Within r2SCANh, Al5As2Sb3 (No. 119) (biaxially strained by -1% in the (001) plane) is found to have a calculated lowest direct band-gap energy E_dir of 1.578 eV.
CdS2Se2Zn3 (No. 35) was studied in hybrid DFT (HSE06), where its calculated lowest direct band-gap energy E_dir equals 2.359 eV.
Within PBE0@PBE, LiRbS (No. 129) is found to have a calculated lowest direct band-gap energy E_dir of 4.766 eV.
Within DFT (r2SCAN), CdHgSe4Zn2 (No. 156) (at 4 gigapascals) is found to have a calculated lowest direct band-gap energy E_dir of 0.708 eV.
Al2Se2Te (No. 109) (at 4 gigapascals) was studied in DFT (PBEsol), where its calculated lowest direct band-gap energy E_dir equals 1.958 eV.
AsLa2NbO8 (No. 119) (+2% biaxial (100) strain at constant perpendicular cell length) was studied in revM11, where its calculated lowest direct band-gap energy E_dir equals 11.53 eV.
Within vdW-DF2, rhombohedral indium monoselenide ([1-100]–[11-20] shear strain: +3.38%) is found to have a calculated lowest direct band-gap energy E_dir of 0.350 eV. In experiments on unstrained InSe (rhombohedral, R3m), the smallest direct gap is 1.35 eV.
Within hybrid DFT (HSE06), Cd3S4Se2Zn3 (No. 156) is found to have a calculated lowest direct band-gap energy E_dir of 2.224 eV.
KGaO2 (P63/mmc) (on the lattice of KScO2) was studied in DFT (PBEsol), where its calculated lowest direct band-gap energy E_dir equals 2.362 eV.
Al2InN7Y4 (No. 160) (lattice fixed to that of Sc4InAl2N7) was studied in hybrid DFT (HSE06), where its calculated lowest direct band-gap energy E_dir equals 1.993 eV.
Sr3AsCl3 (Pm-3m) was studied in HSEsol, where its calculated lowest direct band-gap energy E_dir equals 2.356 eV.
Within DFT-LDA, As3Ga4P (No. 215) is found to have a calculated lowest direct band-gap energy E_dir of 0.553 eV. Experimentally, As3Ga4P (alloy, F-43m) has a band gap of 1.72 eV (film, photoluminescence).
Within DD-RSH-CAM, SrAl4S7 (C2/c) (+2% uniaxial strain along [010]) is found to have a calculated lowest direct band-gap energy E_dir of 4.708 eV.
In2AlGaP3As (Cm) (+1% biaxial strain in the (010) plane, other dimensions held) was studied in hybrid DFT (HSE06), where its calculated lowest direct band-gap energy E_dir equals 1.608 eV.
AsBaCa2P (No. 99) (lattice fixed to that of BaCa2PSb) was studied in DD-r2SCANH, where its calculated lowest direct band-gap energy E_dir equals 2.708 eV.
Within vdW-DF-C09, Ba2O6PbZr (No. 225) (+1% [111] uniaxial strain, lateral dimensions fixed) is found to have a calculated lowest direct band-gap energy E_dir of 1.861 eV.
As2BGa (No. 160) (at 2.5 gigapascals) was studied in M08-SO, where its calculated lowest direct band-gap energy E_dir equals 3.394 eV.
Within DD-RSH-CAM, Al4AsSb3 (No. 38) (at 1 gigapascals) is found to have a calculated lowest direct band-gap energy E_dir of 1.070 eV.
Within DFT (r2SCAN), KRbLiVTe4 (I-4) is found to have a calculated lowest direct band-gap energy E_dir of 0.883 eV.
Within hybrid DFT (HSE06), wurtzite beryllium sulphide (biaxially strained by -1.5% in the (11-20) plane) is found to have a calculated lowest direct band-gap energy E_dir of 6.133 eV.
Within hybrid DFT (HSE06), wurtzite cadmium(II) oxide (No. 186) is found to have a calculated lowest direct band-gap energy E_dir of 1.116 eV. Experimentally, CdO (phase not stated) has a smallest direct gap of 2.28 eV (100 K, thermoreflectance).
Within M08-HX, ScAlN2 (P4/nmm) (at 4.5 GPa) is found to have a calculated lowest direct band-gap energy E_dir of 3.942 eV.
Br2ClRb3 (No. 63) was studied in DD-r2SCANH, where its calculated lowest direct band-gap energy E_dir equals 7.667 eV.
Ba3S6SrZn2 (No. 8) was studied in HISS, where its calculated lowest direct band-gap energy E_dir equals 3.497 eV.
Within DSH, 2H-copper(I) aluminate (No. 194) is found to have a calculated lowest direct band-gap energy E_dir of 5.047 eV.
Al3AsGaSb3 (No. 25) (biaxially strained by -1.5% in the (100) plane) was studied in hybrid DFT (HSE06), where its calculated lowest direct band-gap energy E_dir equals 1.151 eV, its energy relative to the unstrained structure equals 5.013 meV atom⁻¹ and its direction-averaged in-plane stress σ_ip (positive for tension) equals -1.960 GPa.
Within DFT-LDA, AlAsIn2P2 (No. 156) is found to have a calculated lowest direct band-gap energy E_dir of 0.764 eV.
Within LAK, CaTe4Tl2 (No. 66) is found to have a calculated lowest direct band-gap energy E_dir of 0.353 eV.
chalcopyrite CdGeP2 (I-42d) was studied in WC, where its calculated lowest direct band-gap energy E_dir equals 0.739 eV. Experimentally, it has a band gap of 1.72 eV.
Within sX-LDA, CaBa4Se3S2 (Cm) is found to have a calculated lowest direct band-gap energy E_dir of 2.662 eV.
AgHfS4Y (No. 74) was studied in hybrid DFT (HSE06), where its calculated lowest direct band-gap energy E_dir equals 1.653 eV.
kesterite Cu2ZnGeS4 (I-4) (+3% biaxial strain in the (110) plane) was studied in PBE0-1/3, where its calculated lowest direct band-gap energy E_dir equals 3.178 eV. Measurements on unstrained Cu2ZnGeS4 (I-4) find a band gap of 2.25 eV (single crystal, spectroscopic ellipsometry at room temperature).